Computed values

HSE06 run on Sr₄SiGe₃ [Cm] finished: average volume per atom = 28.5 Å3/atom
PET-OMAD-S (machine-learned potential) run on Hf₂W₇ [P3̄m1] finished: average volume per atom = 16.5 Å3/atom
r²SCAN+rVV10 run on Mo₂Zr₂S₅Te₃ [P3m1] finished: average volume per atom = 22.8 Å3/atom
r2SCAN run on InBiSe₂ [R3m], R3m order with 40% unlike pairs finished: average volume per atom = 30.3 Å3/atom
r2SCAN run on Sn₇S₅SeTe [R3m] finished: average volume per atom = 26.5 Å3/atom
r2SCAN run on Tm₂PdPtBi₂ [P4̄m2] finished: average volume per atom = 24.9 Å3/atom
HSE06 run on Cd₂Ti₂SnO₈ [C2/m] finished: average volume per atom = 12.6 Å3/atom
HSE06 run on SnPb₂STe₂ [C2/c] finished: average volume per atom = 31.0 Å3/atom
PBEsol run on LiZn5Ga4 [R-3m] (remark: doubtful: it relaxed to a cell whose proportions differ from the given one's by over 8%) finished: average volume per atom = 15.6 Å3/atom
MACE-MPA-0 (machine-learned potential) run on TcPdO₄ [P2₁/c], +3% biaxial strain in the (001) plane finished: average volume per atom = 11.8 Å3/atom
PET-OMat-S (machine-learned potential) run on YbTaO₄ [I4₁/amd] finished: average volume per atom = 14.4 Å3/atom; vs lab value: YbTaO4 (P2/c): volume 11.96 Å³/atom (diffraction)
OFR2 run on Ni₃Bi [I4/mmm] finished: average volume per atom = 13.4 Å3/atom
PET-OMat-S (machine-learned potential) run on In₂Si₂O₇ [Fd3̄m], at 10 GPa finished: average volume per atom = 9.5 Å3/atom; vs lab value: In2Si2O7 (C2/m) at ambient pressure: volume 11.89 Å³/atom (300 K, diffraction)
PET-MAD-S 1.6 (machine-learned potential) run on In₄Al₂N₃As₃ [P3m1], at 3 GPa finished: average volume per atom = 19.0 Å3/atom
PBEsol run on ZrV₃C₂N₂ [P6̄m2] finished: average volume per atom = 9.7 Å3/atom
r2SCAN run on PdAu₅Zn₄ [Cmmm] finished: average volume per atom = 15.7 Å3/atom